| compound | symmetry | system | theory | remark | result | lab value |
|---|---|---|---|---|---|---|
| polar orthorhombic hafnium dioxide | No. 29 | Hf-site Sr paired with Hf-site Ta (Sr_{Hf}–Ta_{Hf}) | HSE06 | some electrons of Sr_Hf–Ta_Hf(-6) may be the host's own; Sr_Hf–Ta_Hf(-6) may not be converged; some electrons of Ta_Hf(-4) may be the host's own | association energy (positive means attraction) for Sr_{Hf}^{-2} + Ta_{Hf}^{-4} ⇌ (Sr_{Hf}–Ta_{Hf})^{-6} -0.93 eV | - |
| Aurivillius-phase Bi2W2O9 | No. 60 | Bi vacancy (V_{Bi}), optimal growth conditions for forming the defect | r²SCAN with HSE06 band edges | further charges may be stable | formation energy (EF = Eg/2) 2.78 eV | - |
| Heusler YPd2Sb | - | (110) slab, top layer YPd2Sb, then YPd2Sb | r2SCAN | - | azimuthally averaged tensile surface stress 2.1 N/m | - |
| ZnMoTeO6 | P21212 | F on O's site, site 4c at 0.22 0.67 0.11, in the growth that favours it most | r²SCAN+rVV10 with HSE06 band edges | - | formation energy (charge +1, Fermi level at VBM) -1.85 eV; formation energy (charge 0, Fermi level at VBM) 1.47 eV; formation energy (charge -1, Fermi level at VBM) 4.82 eV | - |
| SrV0.25Ge0.75O3 | No. 221 | random alloy | HSE06 | - | theoretical band gap Eg 2.5 eV | - |
| C9H5N3 | No. 14 | H vacancy (V_{H}), Wyckoff position 4e at (0.16, 0.6, 0.57), chemical potentials fixed by the host's decomposition products | r²SCAN+rVV10 with HSE06 band edges | - | formation energy (EF = Eg/2) 1.66 eV | - |
| BiCuS2 | Pnma | Cu vacancy | r²SCAN+rVV10 with HSE06 band edges | - | transition level ε(0/-1) measured from the VBM 0.06 eV; transition level ε(0/-1) measured down from the CBM 1.24 eV | - |
| vanadium(IV) oxide | No. 61 | - | r²SCAN+U | - | volume per atom 10 Å^3/atom | VO2 (P21/c): volume = 9.84 Å³/atom (diffraction) |
| Mg3Ta2Al18 | No. 227 | (111) slab, top layer 3 Al, then 3 Al and Mg | r2SCAN | - | electron work function 4.2 eV | - |
| AuBS2 | No. 15 | - | r²SCAN+rVV10 | - | monolayer EA 3.61 eV; out-of-plane distance between a layer's outermost nuclei 2.08 Å; interlayer spacing in the crystal 4.88 Å; closest interlayer contact distance 3.46 Å | - |
| Sc5TiZn6 | Cmmm | (010) surface, ending in Sc2Zn2 over ScTiZn2 | r2SCAN | - | γ_surf 1.4 J m⁻² | - |
| NaCdVO4 | Cmcm | (110) surface, ending in half a plane of Cd over O, from the bulk band edges | r2SCAN | - | valence band maximum below the vacuum level 6.5 eV | - |
| Y2AlGe3 | No. 62 | (001) slab, top layer Y, then Al | r2SCAN | - | electron work function 3.2 eV | - |
| Mg2TeSe | No. 122 | Te-site F (F_{Te}) | r²SCAN+rVV10 with HSE06 band edges | - | E_ZPL (hole capture, initial charge 0) 2.46 eV; Franck–Condon shift for hole capture at charge 0 1.13 eV; mean phonon energy of the q → q + 1 hole-capture transition with q = 0 23 meV; lower-bound estimate of the Huang–Rhys parameter S for hole trapping in charge state 0 49.6; classical energy barrier for hole capture by multiphonon emission at charge 0 0.39 eV; emission peak energy for radiative hole capture in charge state 0 1.33 eV | - |
| BaZn2Sn2 | No. 129 | (001) slab, top layer Ba, then Sn | r2SCAN | - | electron work function 2.0 eV | - |
| SmMo6S8 | No. 148 | (01-12) slab, top layer half a layer of S, then Mo | r2SCAN | - | electron work function 5.1 eV | - |
| sinoite (disilicon dinitride oxide) | - | Si-site Al paired with the O vacancy (Al_{Si}–V_{O}) | r2SCAN | - | lowest calculated energy vs. the NN pair (charge +1, separation 3.34 Å) 0.53 eV; lowest calculated energy vs. the NN pair (charge +1, separation 3.69 Å) 0.53 eV; lowest calculated energy vs. the NN pair (charge +1, separation 3.76 Å) 0.60 eV; lowest calculated energy vs. the NN pair (charge +1, separation 4.0 Å) 0.66 eV | - |
| Al7BN8 | No. 8 | interstitial N (N_{i}), optimal growth conditions for forming the defect | r²SCAN with HSE06 band edges | further charges may be stable | formation energy (charge -3, Fermi level at VBM) 13.53 eV | - |
| Cu2In2SeS3 | C2 | (20-1) surface, ending in S over In, from the bulk band edges | r2SCAN | - | valence band maximum below the vacuum level 5.3 eV | - |
| ZrSnS3 | Pnma | Sn on Zr's site | r²SCAN+rVV10 with HSE06 band edges | - | transition level ε(0/-1) measured from the VBM 1.24 eV; transition level ε(0/-1) measured down from the CBM 0.29 eV; transition level ε(-1/-2) measured from the VBM 1.32 eV; transition level ε(-1/-2) measured down from the CBM 0.21 eV | - |
| TiTaGe2Sb2 | No. 99 | (100) slab, top layer TaGeSb, then TiGeSb | r2SCAN | - | electron work function 4.4 eV | - |
| Ba2SnTe2Se2 | No. 11 | (001) slab, top layer Ba, then Te, from the bulk band edges | r²SCAN+rVV10 | - | valence band maximum below the vacuum level 3.7 eV | - |
| A-type lanthanum(III) oxide | - | O-site N paired with O-site N (N_{O}–N_{O}) | HSE06 | a level of N_O–N_O may be missing | transition level ε(+3/+2) measured from the VBM 2.38 eV; transition level ε(+3/+2) measured down from the CBM 2.93 eV; transition level ε(+2/-2) measured from the VBM 3.01 eV; transition level ε(+2/-2) measured down from the CBM 2.30 eV | - |
| NiC6N2H4Br2 | No. 26 | (010) slab, top layer H (out of HBr), then C (out of 3 C), H, H, 2 C (out of 3 C), Br (out of HBr) and CN, from the bulk band edges | r²SCAN+rVV10 | - | valence band maximum below the vacuum level 4.6 eV | - |
| inverse spinel dizinc stannate | No. 91 | Zn vacancy (V_{Zn}), 4a site at (0, 0.22, 0) | r²SCAN with HSE06 band edges | - | unpaired electron number in the q = +2 state 2; unpaired electron number in the q = +1 state 1; unpaired electron number in the q = 0 state 0.00; unpaired electron number in the q = -1 state 1; unpaired electron number in the q = -2 state 0.00 | - |
| Cu2CdSnTe3Se | Cm | (001) surface, ending in half a plane of Cu over 2 Te, from the bulk band edges | r²SCAN+rVV10 | - | valence band maximum below the vacuum level 4.6 eV | - |
| yttrium selenide fluoride | No. 11 | F vacancy (V_{F}), Wyckoff site 2e at 0.91, 0.25, 0.69, growth conditions giving the lowest defect formation energy | r²SCAN with HSE06 band edges | - | formation energy (charge +1, Fermi level at VBM) -2.78 eV; formation energy (charge 0, Fermi level at VBM) 0.20 eV | - |
| Mg2ZnSe2S | Cmc21 | - | r2SCAN | - | volume per atom 24 Å^3/atom | - |
| hafnium trisulphide | No. 63 | (170) slab, top layer S, then S, Hf, S, S, S, S, Hf, S and Hf, from the bulk band edges | HSE06 | - | valence band maximum below the vacuum level 6.3 eV | - |
| zinc-blende gallium(III) antimonide | - | Ga-site Be paired with antisite Ga on the Sb sublattice (Be_{Ga}–Ga_{Sb}) | r2SCAN | - | metastable transition level ε(-1/-2) measured from the VBM 0.42 eV; metastable transition level ε(-2/-3) measured from the VBM 0.51 eV | - |
| HfSnTe4 | No. 36 | - | r²SCAN+rVV10 | - | formation energy -0.6 eV per atom | - |
| Ca2VO4Cl | No. 57 | Ca vacancy (Vac_{Ca}), 4d site at (0.36, 0.53, 0.25), at the chemical potential limit giving the lowest defect formation energy | r²SCAN with HSE06 band edges | - | formation energy (charge +2, Fermi level at VBM) 2.66 eV; formation energy (charge -1, Fermi level at VBM) 4.89 eV; formation energy (charge -2, Fermi level at VBM) 6.85 eV | - |